Calculated properties

r²SCAN+rVV10 gives C2H10ClN2O2P (P21) a volume per atom of 8.5 Å³/atom. When C2H10ClN2O2P (P21) is measured, the volume is 8.80 Å³/atom (150 K, diffraction).
r2SCAN meta-GGA predicts that LaNi2Ge (Pmma) has a volume per atom of 17.9 Å³/atom.
r2SCAN meta-GGA gives F6LiRhTl (Cmm2) a volume per atom of 14.2 Å³/atom.
r2SCAN meta-GGA gives Ag3K4O6 (C2/m) a volume per atom of 18.6 Å³/atom.
r²SCAN+rVV10 gives C7H13NO2 (P-1) a volume per atom of 7.4 Å³/atom. Measurements on it find a volume of 8.07 Å³/atom (293 K, diffraction).
r2SCAN meta-GGA gives AsB2Nb5 (I4/mcm) a volume per atom of 14.3 Å³/atom.
r2SCAN meta-GGA predicts that Ge3Ni2 (Pnma) has a volume per atom of 14.6 Å³/atom.
r2SCAN meta-GGA gives Cs3AgCr2O8 (P-3m1) a volume per atom of 18.9 Å³/atom.
r²SCAN+rVV10 predicts that Ag2Cl6InK (R3) has a volume per atom of 25.6 Å³/atom.
r²SCAN+U predicts that CoCuIrO6 (P31c) has a volume per atom of 9.8 Å³/atom.
r2SCAN meta-GGA gives La5Rh2Sb (I4/mcm) a volume per atom of 29.0 Å³/atom.
r2SCAN meta-GGA gives AlSnSr (P-6m2) a volume per atom of 29.2 Å³/atom.
r2SCAN meta-GGA gives Rb3Mg2H7 (I4/mmm) a volume per atom of 15.8 Å³/atom.
r2SCAN meta-GGA gives Ni4PtIn (F-43m) a volume per atom of 12.7 Å³/atom.
r2SCAN meta-GGA gives ScMn6In6 (Immm) a volume per atom of 19.4 Å³/atom.
r²SCAN+rVV10 gives AsGePSi (P3m1) a volume per atom of 22.4 Å³/atom.
r²SCAN+rVV10 predicts that Gd6RuCl10 (P-1) has a volume per atom of 27.8 Å³/atom.
r2SCAN meta-GGA gives Al3Ba2 (C2/c) a volume per atom of 31.3 Å³/atom.
r2SCAN meta-GGA gives CaRh4Sn6 (I-42m) a volume per atom of 21.2 Å³/atom.
r2SCAN meta-GGA predicts that Ga4La3Zn7 (C2/m) has a volume per atom of 19.6 Å³/atom.
r2SCAN meta-GGA predicts that P2PuRbS7 (P21/c) has a volume per atom of 25.7 Å³/atom. When it is measured, the volume is 24.93 Å³/atom (diffraction).
r2SCAN meta-GGA predicts that BaPt4Ge12 (Im-3) has a volume per atom of 19.5 Å³/atom.
r2SCAN meta-GGA gives Al2CrCuIr2V2 (P-4m2) a volume per atom of 13.3 Å³/atom.
r2SCAN meta-GGA predicts that Pt9Sc2Zr (P4/mmm) has a volume per atom of 15.9 Å³/atom.
r2SCAN meta-GGA predicts that Al5Si (P-62m) has a volume per atom of 15.6 Å³/atom.
r²SCAN+rVV10 gives BaCuSbTe3 (P21/m) a volume per atom of 32.3 Å³/atom.
r2SCAN meta-GGA predicts that HfFeCo2 (R-3m) has a volume per atom of 13.4 Å³/atom.
r2SCAN meta-GGA gives Ag5GaY6 (Cmmm) a volume per atom of 23.7 Å³/atom.
r²SCAN+U predicts that FeZrF6 (P-1) has a volume per atom of 15.5 Å³/atom.
r²SCAN+rVV10 predicts that Cu2PdTe6 (P-31m) has a volume per atom of 23.7 Å³/atom.
r2SCAN meta-GGA predicts that Al4RuSc (Pmma) has a volume per atom of 17.1 Å³/atom.
r2SCAN meta-GGA predicts that Fe3Ti (P4/mmm) has a volume per atom of 12.4 Å³/atom.